DFT results

* YN (yttrium mononitride) (space group No. 216): PBEsol bulk modulus 119 GPa
* C49-titanium disilicide, under biaxial strain of -0.75% in the (001) plane: PBEsol volume 13.8 Å³/atom; vs lab value: unstrained TiSi2 (Fddd): volume 14.14 Å³/atom (diffraction)
* LaIn3 (space group Pm-3m): PBE lowest optical phonon at the zone centre (negative if imaginary) 65.80 cm⁻¹
* LaTe2 (space group P4/nmm): PBE+D3(BJ) density of states within about 0.4 eV of the Fermi level 0.207 states/eV per atom
* Ba3ZrHf2O9 (space group No. 123): r²SCAN (remark: doubtful: it includes the strain energy of another functional's geometry) formation energy -3.63 eV/atom
* ScBa2NbO6 (space group No. 123): PBE density 5.902 g/cm³, mean distance to the nearest neighbour 2.185 Å, lattice constant a 4.137 Å, lattice constant c 8.358 Å, mean distance from the Sc site to its 4 nearest neighbours 2.069 Å
* LaScHf2O7 (space group No. 5), cell parameters taken from YScHf2O7: optB88-vdW theoretical band gap 4.12 eV
* Pb2HfNbO6 (space group P4/mmm), at 5 GPa: PBE lattice constant a 4.079 Å, lattice constant c 8.175 Å, density 9.545 g/cm³, mean distance to the nearest neighbour 2.199 Å
* Ba4HfZrTi2O12 (space group Amm2), -2% biaxial strain in the (100) plane: PBE energy relative to the unstrained cell 9.893 meV/atom, mean in-plane stress, positive in tension -5.866 GPa
* ZrTa4C5 (space group No. 166), +2.4% axial strain in the [0001] direction: PET-MAD-S 1.6 (machine-learned potential) volume 11.6 Å³/atom
* Ba2SI2 (space group Ibam): HSE06@PBE theoretical smallest direct gap 3.702 eV
* La2CoO4 (space group No. 139), under biaxial strain of -1.2% in the (001) plane: SevenNet-l3i5 (machine-learned potential) volume 13.7 Å³/atom; vs lab value: unstrained La2CoO4 (Cmce): volume 13.50 Å³/atom (diffraction)
* α-sodium hydroxide (space group No. 63), under biaxial strain of +3% in the (001) plane: PBEsol+D3(BJ) hole mass (harmonic mean over directions) 1.325 m_e
* CoCuSn2 (space group No. 31): PET-OMat-S (machine-learned potential) shear modulus (Hill average) 31.15 GPa, Young's modulus (Hill average) 84.19 GPa
* MoIn2B2 (space group No. 44): LDA density of states within about 0.2 eV of the Fermi level 0.309 states/eV per atom
* ZrGeO4 (zirconium germanate) (space group No. 65): r²SCAN+D3(BJ) lowest optical phonon at the zone centre (negative if imaginary) 126.4 cm⁻¹
* Sc6BiSb (space group No. 187): PET-OMat-S (machine-learned potential) formation energy -0.40 eV/atom
* NiPt (space group P3m1), +0.8% biaxial strain in the (11-20) plane: MEAM (force field) energy relative to the unstrained cell 1.699 meV/atom, mean in-plane stress, positive in tension 2.562 GPa
* Bi2CoNiO6 (space group No. 99), +1% axial strain in the [001] direction: rev-vdW-DF2 density of states within about 0.2 eV of the Fermi level 0.465 states/eV per atom, spin polarisation near the Fermi level -39.97 %, largest spin moment on one atom 0.750 μB, energy relative to the unstrained cell 0.247 meV/atom, uniaxial stress, positive in tension 0.807 GPa
* Re2PtGa (space group No. 47): MACE-MPA-0 (machine-learned potential) formation energy 0.16 eV/atom
* GeSi2N4 (space group No. 6), pressurized to 10 GPa: PBE (remark: without LO-TO splitting) highest zone-center phonon frequency 1050 cm-1
* Zr3Mo3C2N4 (space group No. 164): PET-MAD-S 1.6 (machine-learned potential) elastic constant C44 127.7 GPa, Poisson's ratio (Hill average) 0.282, longitudinal speed of sound in a polycrystal 7.481 km/s, transverse speed of sound in a polycrystal 4.125 km/s, elastic Debye temperature 603.0 K
* MnFe3Ni4 (space group P2/m), +1.5% biaxial strain in the (001) plane: PBEsol volume 11.0 Å³/atom
* Hf3Co3Ge2Si (space group No. 174): SevenNet-l3i5 (machine-learned potential) (remark: without LO-TO splitting) highest zone-center phonon frequency 356 cm-1